When CdZnS2 (space group P-4m2) is calculated with rev-vdW-DF2 (remark: without LO-TO splitting), the highest zone-center phonon frequency is 297 cm-1.
We ran MACE-MPA-0 (machine-learned potential) on MoSi2-type FeAl2 and found that its bulk modulus is 141 GPa.
When V3Te2Se (space group P-6m2) is calculated with WC (remark: doubtful: it includes the strain energy of another functional's geometry), the formation energy is -0.11 eV/atom.
We ran PBE+D3(BJ) on CaSe2 (space group I4/mmm) (+3% uniaxial strain along [001], other dimensions held) and found that its energy relative to the unstrained cell is 2.575 meV/atom and its uniaxial stress, positive in tension is 1.062 GPa.
When TaWC2 (space group P4/mmm) is calculated with r²SCAN, the density of states within about 0.2 eV of the Fermi level is 0.382 states/eV per atom and the mean Fermi velocity is 8.796 10⁵ m/s.
We ran GGA-PBEsol on rock-salt TiN (space group Fm-3m) and found that its volume is 9.3 Å³/atom. Experimentally, it has a volume of 9.49 Å³/atom (diffraction).
When Ca2Cu6P5 (space group I4/mmm) (+2% biaxial strain in the (001) plane) is calculated with GGA-PBE, the volume is 15.6 Å³/atom.
We ran MACE-MPA-0 (machine-learned potential) on MnFeCo (space group P3m1) (+1.6% uniaxial strain along [11-20]) and found that its volume is 10.8 Å³/atom.
When ScLuO3 (space group P3m1) (+2.4% biaxial strain in the (0001) plane, other dimensions held) is calculated with GGA-PBEsol, the mean in-plane stress, positive in tension is 9.739 GPa.
When Ga2AlSb3 (space group I-4m2) is calculated with PET-MAD-S 1.6 (machine-learned potential), the shear modulus (Hill average) is 27.48 GPa, the Young's modulus (Hill average) is 69.57 GPa, the elastic constant C11 is 91.85 GPa, the elastic constant C12 is 19.45 GPa, the elastic constant C13 is 37.34 GPa and the elastic constant C33 is 74.04 GPa.
When ordered In0.75Ga0.25P (space group Cm) (+1% uniaxial strain along [001], other dimensions held) is calculated with HSE06@PBE, the calculated band gap is 1.24 eV. When In0.75Ga0.25P (P63mc) is measured, the band gap is 1.6 eV (nanostructure, 10 K, photoluminescence assigned to band-to-band emission).
We ran CHGNet 0.3.0 (machine-learned potential) on In3Al5Sb8 (space group Cm) (+2% biaxial strain in the (010) plane) and found that its energy relative to the unstrained cell is 2.131 meV/atom and its mean in-plane stress, positive in tension is 0.551 GPa.
When a two-dimensional crystal of WZrS4 (+1% uniaxial strain in its plane, at right angles to a shortest lattice vector, other dimensions held) is calculated with GGA-PBE, the calculated band gap is 0.00 eV.
When CuSnO2 (space group P4mm) (+0.5% biaxial strain in the (001) plane) is calculated with rev-vdW-DF2, the density of states within about 0.2 eV of the Fermi level is 0.398 states/eV per atom, the mean Fermi velocity is 3.394 10⁵ m/s, the energy relative to the unstrained cell is 0.690 meV/atom and the mean in-plane stress, positive in tension is 0.959 GPa.
We ran GFN1-xTB (tight binding) on 2H-WSSe (space group P6_3mc) (-1% biaxial strain in the (0001) plane) (remark: doubtful: it relaxed to a cell whose proportions differ from the given one's by over 8%) and found that its volume is 17.5 Å³/atom.
When Co2Pd2Mn (space group R3m) (-2.4% biaxial strain in the (0001) plane) is calculated with GGA-PBEsol, the strain normal to the (0001) plane is 1.743 %.
We ran HSE06@PBE on PbCdSSe (space group R3m) and found that its calculated smallest direct gap is 1.373 eV.
We ran GGA-PBEsol on Ti3W3C5 (space group Cm) (+1.6% biaxial strain in the (001) plane) and found that its volume is 11.1 Å³/atom.
When ordered Cd0.5Hg0.5Te (space group P-4m2) is calculated with GGA-PBEsol, the elastic constant C44 is 19.95 GPa, the Poisson's ratio (Hill average) is 0.349, the longitudinal speed of sound in a polycrystal is 2.966 km/s, the transverse speed of sound in a polycrystal is 1.427 km/s and the elastic Debye temperature is 146.8 K.
When Ho3Co3Ga (space group Cmcm) is calculated with GGA-PBE, the formation energy is -0.37 eV/atom.
When RbAu5 (space group P6/mmm) is calculated with r²SCAN, the density of states within about 0.2 eV of the Fermi level is 0.213 states/eV per atom.
We ran SevenNet-0 (machine-learned potential) on AuTlCl4 (space group C2/m) (remark: doubtful: it includes the strain energy of another functional's geometry) and found that its formation energy is -0.50 eV/atom.
When NaMgNdHg (space group F-43m) (+2% uniaxial strain along [001]) is calculated with GGA-PBE (remark: not the ground state), the net magnetic moment is 0.98 μB/atom.
We ran HSE06@PBE on ordered Mg0.375Cd0.625O (space group Pm) and found that its calculated band gap is 1.66 eV.
When CuBiOTe (space group P4/nmm) (-1% biaxial strain in the (001) plane) is calculated with GGA-PBE, the calculated band gap is 0.00 eV. When unstrained CuBiOTe (P4/nmm) is measured, the band gap is 0.4 eV (optical measurement).
We ran r²SCAN on Ba2TiPbO6 (space group Amm2) (-1.5% biaxial strain in the (001) plane) and found that its mean electron effective mass is 0.55 m_e.
When Sr2ZrNbO6 (space group P4/mmm) is calculated with WC, the density of states within about 0.2 eV of the Fermi level is 0.223 states/eV per atom.
We ran MACE-MPA-0 (machine-learned potential) on marcasite-type FeSe2 and found that its lowest optical phonon at the zone centre (negative if imaginary) is 113.1 cm⁻¹.
When InBN2 (space group R3) (at 10 GPa) is calculated with LDA, the density of states within about 0.4 eV of the Fermi level is 0.043 states/eV per atom.
When ordered Mg0.8Zn0.2O (space group I4/m) is calculated with r²SCAN, the volume is 9.4 Å³/atom.
We ran LDA on AlBNAs (space group P-6m2) (remark: doubtful) and found that its hole mass (harmonic mean over directions) is 0.222 m_e.
When Mg3Se2Te (space group P3m1) (+0.75% biaxial strain in the (0001) plane) is calculated with PET-OMat-S (machine-learned potential), the energy relative to the unstrained cell is 0.685 meV/atom and the mean in-plane stress, positive in tension is 0.493 GPa.